compound & symmetry & case & functional & calculated direct gap E$_g$,dir [eV] & observed \\
\hline
GaAl2Sb2As & Imm2 & +1% biaxial strain in the (001) plane & PBE & 0.444 & - \\
orthorhombic ordered In$_{0.5}$Ga$_{0.5}$P & Pmn2$_1$ & -2.25% biaxial strain in the (001) plane & GW (G0W0@PBE) & 1.519 & unstrained In0.5Ga0.5P (alloy, F-43m): band gap 1.9 eV (295 K) \\
monoclinic AgBiO$_2$ & C2/m & - & PBE+D3(BJ) & 1.953 & - \\
layered hexagonal scandium mononitride & - & started as wurtzite & r2SCANh & 2.253 & ScN (rock-salt, Fm-3m): smallest direct gap 2.1 eV \\